At the PBE level, alpha-NaS shows a volume of 22.9 Å^3/atom. When NaS (R-3m) is measured, the volume is 26.23 Å³/atom (diffraction).
At the SevenNet-0 (machine-learned potential) level, B4C4MgPb (space group No. 10) (remark: without LO-TO splitting) shows a highest Γ-point phonon frequency of 1090 cm-1.
According to SevenNet-l3i5+D3(BJ) (machine-learned potential), Pb2LaTaO6 (space group C2/m) has a volume of 15.5 Å^3/atom.
At the EAM (force field) level, AgAuTi6 (space group No. 139) shows a volume of 18.0 Å^3/atom.
According to PBEsol+D3(BJ), Cs4S4Se (space group No. 215) has a Voigt–Reuss–Hill shear modulus of 8.42 GPa, a Hill-averaged Young's modulus of 22.19 GPa, an elastic stiffness c11 of 37.15 GPa, an elastic stiffness c12 of 11.85 GPa and an elastic stiffness c44 of 6.38 GPa.
At the PBEsol level, Li2CoSnS4 (space group Fmm2) shows a magnetization M of 0.00 μB per atom.
At the PW91 level, a free-standing 2D crystal of InS shows an electron affinity χ of 4.77 eV.
According to r2SCAN, Al2GaSb3 (space group No. 44) has an electron band mass of 0.16 m0.